Within B3LYP+D3(BJ), a neutral missing Zn atom (V_Zn) in Mg2ZnO3 (P-3m1) (periodic cell with 24 atoms) is found to have a theoretical widest gap near the Fermi level of 4.599 eV, a theoretical gap between filled and empty levels of 0.000 eV, a net spin moment of the cell of 2 μB and a largest spin moment on one atom of 0.254 μB. As substituting for O (next to 1 Al and 2 Nb) in AlNbO4 (Cmmm) (1 in 16) was studied in DFT-LDA, where its lattice constant a equals 6.328 Å, its lattice constant b equals 6.804 Å, its lattice constant c equals 2.997 Å, its mean distance from the doped site to its 3 nearest neighbours equals 2.371 Å and its change in volume per atom equals 6.598 %. Within MACE-MPA-0 (machine-learned potential), PbNbO3 (Pm-3m) is found to have a shear modulus (Hill average) of 46.57 GPa, a Young's modulus (Hill average) of 128.4 GPa, an elastic constant C11 of 269.2 GPa, an elastic constant C12 of 129.0 GPa, an elastic constant C44 of 35.23 GPa and a Poisson's ratio (Hill average) of 0.378. Within GGA-PBEsol, Ga incorporated on the Si sublattice (Ga_Si) in CdSiCTe (P3m1) (substituted fraction x = 1/9) is found to have a substitution energy of -0.4 eV. In the lab, BaTiO3 (P4mm) shows a = 3.995, c = 4.033 Å (tetragonal perovskite, powder, XRD Rietveld refinement) and a density of 6.017 g/cm³ (theoretical (fully dense) density). Within GGA-PBE, tetragonal BaTiO3 (P4mm) is found to have a lattice constant a of 3.991 Å, a density of 5.813 g/cm³, a mean distance to the nearest neighbour of 2.092 Å and a mean distance from Ba to its 12 nearest neighbours of 2.871 Å. Within GGA-PBE, Al substituting for Ga in CuAu-ordered Ga2SbAs (P-4m2) (1 in 16) is found to have a substitution energy of -0.1 eV. Al3AsP2 (P3m1) was studied in DFT-LDA, where its theoretical widest gap near the Fermi level equals 1.313 eV and its theoretical gap between filled and empty levels equals 1.313 eV. 2H-GaSb(10-10) (3.7 Å thin film) was studied in r²SCAN, where its surface energy equals 0.4 J/m2. Ti3SiO8 (Immm) was studied in GGA-PBEsol (remark: doubtful: the cell and its end members may not have kept one structure), where its energy of mixing from TiO2 and SiO2 in the P42/mnm structure equals 40.99 meV/atom. Experimentally, Ti2O3 (R-3c) has a work function of 3.9 eV (single crystal, (10-12) face, UHV cleaved). Within GGA-PBE, Th2S3-type Ti2O3(100) (Pnma) (11.8 Å thin film) is found to have a work function of 4.5 eV. In the lab, Mn0.50Zn0.50 (alloy, β1, CsCl type, Pm-3m) shows an ordered moment of 3.4 μB (for Mn, canted, total Mn moment, neutron diffraction). B2 MnZn was studied in optB86b-vdW, where its density of states within about 0.4 eV of the Fermi level equals 0.657 states/eV per atom and its largest spin moment on one atom equals 3.288 μB. Experiment gives CdSe (P63mc) a band gap of 1.7 eV (hexagonal). Within GGA-PBEsol, wurtzite CdSe (P63mc) is found to have a theoretical smallest direct gap of 0.433 eV.